β-Si3N4, initially P63/m / rSCAN (remark: doubtful: it includes the strain energy of another functional's geometry) / ΔEf -1.34 eV atom⁻¹ [observed: formation enthalpy = -828 kJ/mol (powder, 298.15 K, fluorine combustion calorimetry)]
Ruddlesden-Popper Sr2ZrO4 [I4/mmm] / DFT-PBE / hole effective mass (harmonic mean over directions) 1.481 m_0
BaSrTi2O6 [P4/mmm, tetragonal], (110) in-plane biaxial strain of -2% / DFT-PBE / unit cell dimension a 3.973 Å / c-axis lattice parameter 7.813 Å / density ρ 5.614 g cm⁻³ / mean nearest-neighbor separation 2.119 Å / minimum first-shell coordination distance d_min of O 1.916 Å / maximum distance from O to its first-shell neighbors 1.990 Å
Na2SrSnO4 [P-6m2, hexagonal] / MACE-MPA-0 (machine-learned potential) / ΔEf -1.87 eV atom⁻¹